Calculations on the (221) surface of V5Mn7Fe4 in P-43m with r2SCAN meta-GGA yield a surface energy per unit area of 2.2 J/m².

Calculations on CdIn2S4 in Fd-3m with r2SCAN meta-GGA yield a shear modulus G of 24 GPa and a Young's modulus (Y) of 66 GPa.

With HSE06 hybrid DFT, we obtain for Mg2O9SnTa2 in Cc, monoclinic a mean atomic volume of 11 Å³ per atom.

Calculations on GeInO6Ta in P42nm, tetragonal with r2SCAN meta-GGA yield a calculated electronic band gap of 3.2 eV.

With HSE06 hybrid DFT, we obtain for ordered Hf0.5Zr0.5O2 in P-4m2, tetragonal a calculated minimum direct band gap of 6.05 eV, a density ρ of 8.31 g/cm3 and a formation energy with respect to competing phases of 42 meV atom⁻¹.

With r2SCAN+rVV10, we obtain for AsCs2RbTe3 in C2/c, monoclinic (temperature: 300) a lattice contribution to the c-axis thermal conductivity at room temperature from Boltzmann transport theory at the r2SCAN level of 0.31 W m-1 K-1.

With r2SCAN+U, we obtain for scheelite-type lutetium vanadate a calculated minimum direct band gap of 2.99 eV. When LuVO4 (I41/amd) is measured, the band gap is 3.79 eV (normal-incidence reflectance maximum).

With r2SCAN meta-GGA, we obtain for the (110) surface of PdAlSi in F-43m an electron work function of 4.8 eV.

With an independent-particle absorption spectrum (r2SCAN, shifted to HSE06's gap), we obtain for Mg2O8Ti3 in Pmn21, orthorhombic (gap: HSE06, wavelength: 589, thickness: 500) a calculated absorption onset offset E_onset − E_g of 0.27 eV, a 589 nm refractive index of 2.14 and a Δn at 589 nm of 0.212.

With r2SCAN meta-GGA, we obtain for Al3LaZn in I4mm, tetragonal a shear modulus G of 52 GPa and a Young's modulus (Y) of 128 GPa.

With r2SCAN meta-GGA, we obtain for the (112) surface plane of Ba2CsFO4Si in I4/mcm, tetragonal a surface energy per unit area of 0.5 J/m².

Calculations on YMg4Al7C8 in P1 with r2SCANh yield a formation energy per atom of -0.2 eV/atom.